First-principles data

According to SevenNet-l3i5 (machine-learned potential), Cu2Sb-type manganese aluminum germanide (space group P4/nmm) has a formation energy of -0.24 eV per atom. According to r2SCAN+SOC, a (11-20)-oriented MoAlNb surface (space group P3m1) (film thickness 11.3 Å) has a vacuum work function of 4.42 eV. At the PET-OMat-S (machine-learned potential) level, a (110)-oriented zincblende iron mononitride surface (space group F-43m) (film thickness 10.5 Å) shows a surface energy per unit area of 1.36 J/m^2. At the PBE+D3(BJ) level, an atomically thin sheet of 1T-titanium diselenide (space group P-3m1) (1 ML) shows a cleaving energy of 0.57 J/m^2. At the PBEsol level, an atomically thin sheet of germanium phosphide shows a theoretical band gap Eg of 1.60 eV. At the rev-vdW-DF2 level, a neutral W-on-Te antisite (W_Te) (next to 3 Nb) in WNbTe₄ (space group P-6m2) (24-atom host supercell) shows a mean radial displacement of the defect's first coordination shell (positive outward) of -0.203 Å and a maximum atomic displacement in the host lattice of 0.216 Å. According to LDA, a (11-20)-oriented Zn₄CdS₃Te₂ surface (space group R3m) (film thickness 8.3 Å) has a conduction band minimum below the vacuum level of 4.23 eV. According to PBE, a (11-20)-oriented AlSc₂ surface (space group P6₃/mmc) (film thickness 7.3 Å) has an average distance from each atom to its closest neighbor of 2.906 Å, an extent of the slab's atomic coordinates along the surface normal of 5.120 Å and a min. internuclear distance of 2.776 Å. According to PBE, the (110) surface of zinc-blende HgSe (space group F-43m) (6.6 Å film) has an E_vac − E_VBM of 5.34 eV. In the lab, HgSe (F-43m) shows an ionisation energy of 5.8 eV (photoelectric threshold). At the WC level, a film, in (0001) orientation, of elemental silver (ca. 7 Å thick, outermost silver exchanged for copper) (remark: doubtful) shows a vacuum work function of 4.77 eV. According to PBEsol, lanthanum titanium trioxide (space group R-3c) has a crystallographic density Dx of 6.503 g/cm^3, an average distance from each atom to its closest neighbor of 2.079 Å, a lattice parameter along the a axis of 5.574 Å, a cell length c of 13.37 Å and an average bond length from Ti to its 6 closest atoms of 1.985 Å. According to PBEsol, parascandolaite (potassium magnesium trifluoride) has a lattice parameter along the a axis of 3.985 Å, a crystallographic density Dx of 3.160 g/cm^3, an average distance from each atom to its closest neighbor of 2.157 Å and an average bond length from K to its 12 closest atoms of 2.817 Å. In experiments on KMgF3 (Pm-3m), a = 3.989 Å (cubic perovskite) and the density is 3.2 g/cm³. According to PBE+D3(BJ), an atomically thin sheet of tetragonal iron(II) telluride (3-layer-thick film) has an average distance from each atom to its closest neighbor of 2.553 Å, a geometric thickness (center to center of the outermost atoms) of 16.42 Å and a mean interlayer spacing ⟨d⟩ of 6.368 Å. According to PBEsol, substitutional Ag on the Cd site (Ag_Cd) in D019 Mg₀.₂₅Cd₀.₇₅ (sublattice concentration 1/18) has a near-Fermi-level density of states (DOS, window half-width ≈ 0.4 eV) of 0.278 states/eV per atom. According to PBE+D4, an atomically thin sheet of AlBiS₃ (space group P3m1) (3-layer-thick film) (remark: doubtful) has an E_vac − E_VBM of 3.70 eV. According to r2SCAN+rVV10, a (010)-oriented TiZrHfN₃ surface (space group Imm2) (film thickness 4.5 Å) has a vacuum work function of 2.88 eV. At the LDA level, a (100)-oriented SnAg₃ surface (space group Pmmn) (film thickness 4.7 Å) shows a near-Fermi-level density of states (DOS, window half-width ≈ 0.2 eV) of 0.495 states/eV per atom. According to MACE-MPA-0 (machine-learned potential), the (110) surface of rock-salt TiN (space group Fm-3m) (10.3 Å film) has a surface energy per unit area of 2.58 J/m^2. At the RPBE level, Zr substituting for Sr in Ba2SrPbO (space group P4/mmm) (under +3.6% of biaxial strain in the (001) plane, 25% Zr) (remark: doubtful: the moment doesn't fit the electron count, so bands are partly filled on this k-mesh) shows a total spin moment ms of the cell of 0.768 μB and a maximum site-projected spin moment of 0.803 μB. At the LDA level, a sheet of TiTe2 (space group R3m) (4 layers) (remark: doubtful) shows a vacuum work function of 5.38 eV. Experiment gives TiTe2 (1T-CdI2 type, P-3m1) a work function of 5.5 eV ((001) face, very-low-energy electron diffraction). According to PET-OMat-S (machine-learned potential), a (001)-oriented Co₂SbAsSe₂ surface (space group P2₁) (film thickness 11.6 Å) has a surface energy per unit area of 0.78 J/m^2. According to PBEsol, substitutional Au on the Ni site (Au_Ni) in C16 NiZr₂ (sublattice concentration 1/8) (remark: doubtful: it includes the strain energy of another functional's geometry) has a substitution energy of -0.05 eV. According to r2SCAN, a (001)-oriented indium surface (space group Im-3m) (film thickness 11.4 Å) (remark: doubtful) has a near-Fermi-level density of states (DOS, window half-width ≈ 0.2 eV) of 0.514 states/eV per atom. According to AM05, an atomically thin sheet of Mo₃SeS₅ (remark: doubtful: it includes the strain energy of another functional's geometry) has a formation energy of -0.88 eV per atom.